{"compound": "trigonal Al₆SbP₂As₃(10-10) surface", "space_group": "P31m, #157", "system": "6.0 Å film", "method": "PBE", "ionization potential [eV]": 5.3}
{"compound": "corundum-type gallia(0001) surface", "system": "4.5 Å film", "method": "PBEsol", "ionization potential [eV]": 6.2}
{"compound": "trigonal Cd₂AsI", "space_group": "P3m1, #156", "system": "2D form, 3 layers", "method": "PBE+D3(BJ)+SOC", "remark": "doubtful", "ionization potential [eV]": 3.9}
{"compound": "MoSSe", "space_group": "P3m1", "system": "sheet, 2 layers", "method": "r²SCAN+D3(BJ)", "ionization potential [eV]": 6.0}
{"compound": "Cs2SnI6", "space_group": "Fm-3m", "system": "(111) surface, 7.0 Å film", "method": "PBE", "ionization potential [eV]": 5.8, "lab value": "Cs2SnI6 (Fm-3m): ionisation energy = 5.94 eV (powder, 300 K, UPS)"}
{"compound": "orthorhombic rubidium gold sulfide (RbAuS)", "space_group": "Cmcm, #63", "system": "(100) slab, 16.5 Å film", "method": "r2SCAN", "ionization potential [eV]": 4.3}
{"compound": "rhombohedral Pt₃SSe₅", "space_group": "R3, #146", "system": "2D form, 1 layer", "method": "r²SCAN+rVV10", "remark": "doubtful", "ionization potential [eV]": 6.2}
{"compound": "tetragonal Tl₂ZnGeSe₄(100) surface", "space_group": "I-42m, #121", "system": "7.9 Å film", "method": "PBEsol", "ionization potential [eV]": 5.7}